Crystal; Symmetry; Case; Functional; Remark; Result; experimental value
tin germanide SnGe; P6₃mc; +1.6% uniaxial strain along [11-20], other dimensions held; GFN1-xTB (tight binding); -; lowest zone-center optical phonon frequency (negative if imaginary) 29.96 cm^-1; -
ZrHfSi₂O₈; Pm; -; r2SCAN; doubtful: it includes the strain energy of another functional's geometry; formation energy -3.21 eV atom⁻¹; -
Ni₃TeO₆; R3; -1% biaxial strain in the (0001) plane; PBEsol; -; atomic volume 10.1 Å^3/atom; unstrained Ni3TeO6 (R3): volume 10.37 Å³/atom (292 K, diffraction)
GeS; -; sheet, -2.4% biaxial strain in its plane; PBE0@PBE; -; ionization energy 5.84 eV; -
barium zirconium titanium oxide Ba₃ZrTi₂O₉; Cmmm; +1.6% uniaxial strain along [100]; PW91; doubtful; mh* (harmonic average over directions) 1.319 m_0; -
tungsten molybdenum oxide WMoO₆; Cmm2; -; vdW-DF-C09; doubtful; CBM effective mass 0.40 m_0; -
intermetallic WMo₅; P4/mmm; -0.8% uniaxial strain along [001]; PBEsol; -; "lattice parameter a 3.142 angstrom; c lattice constant 9.334 angstrom; ρ 11.96 g/cm³; average nearest-neighbor distance 2.711 angstrom; minimum first-shell distance around Mo 2.709 angstrom; longest Mo bond length in the first coordination shell 2.715 angstrom"; -
ScNbNi2; Pm; +1.5% uniaxial strain along [001]; MACE-MPA-0 (machine-learned potential); -; atomic volume 15.4 Å^3/atom; -
CsCl-type MnV; -; -; PBEsol; without LO-TO splitting; ω_max(Γ) 258 cm^-1; -
manganese rhodium nickel silicide MnRhNiSi; F4̄3m; -; RPBE; without LO-TO splitting; ω_max(Γ) 258 cm^-1; -
lanthanum cobalt tin oxide La₂CoSnO₆; P4/mmm; -; PET-OMat-S (machine-learned potential); without LO-TO splitting; ω_max(Γ) 768 cm^-1; -
sinoite (Si₂N₂O); -; +1% biaxial strain in the (100) plane; PBEsol; -; "longest Si bond length in the first coordination shell 1.741 angstrom; (100) out-of-plane strain -0.436 %"; -